Simulation summary

V2CrCoIr2Al2 (P-4m2) by r2SCAN -> electron occupation of the 3d subshell per vanadium atom 3.8, vanadium 3d band centre (filled states only, Fermi level at zero) -2.64 eV, electron occupation of the 3d subshell per chromium atom 5.2, chromium 3d band centre (filled states only, Fermi level at zero) -2.14 eV, electron occupation of the 3d subshell per cobalt atom 7.9, cobalt 3d band centre (filled states only, Fermi level at zero) -2.37 eV
CuGeMn2S4 (I-42m, No. 121) by HSE06 -> calculated direct gap Eg^dir 1.01 eV
CoCuNNi2 (P4/mmm, No. 123) by r2SCAN -> μ_Co 1.61 μ_B, μ_Ni 0.28 μ_B, μ_N 0.09 μ_B
MgVGe (P4/nmm) by r2SCAN -> solar absorptance at zero transmittance 51 %, daylight transmission at 10 nm thickness 26 %, average imaginary part of the interband relative permittivity (800–2500 nm) 24
O24TiV15 (P1, No. 1) by r2SCAN+U -> electron effective mass m* 9.60 m0
Ca2Pd3Al4Si (P-4m2) by r2SCAN -> energy width ΔE of the hyperbolic window 0.00 eV, average imaginary part of the interband relative permittivity (800–2500 nm) 40
CoMoNi4 (C2/m, No. 12) by r2SCAN -> ħω_p 3.04 eV, rms band velocity at the Fermi level 2.48 ×10⁵ m/s, ρ0 × λ 15.0 ×10⁻¹⁶ Ω m², minimum unscreened plasma frequency 2.64 eV, ωp,max 3.37 eV, best-axis ρλ 12.2 ×10⁻¹⁶ Ω m²
MgO10P2Ti2 (Fdd2, No. 43) by r2SCAN -> calculated direct gap Eg^dir 3.45 eV; vs measured: MgO10P2Ti2 (P21/c): band gap 3.37 eV (powder, diffuse reflectance)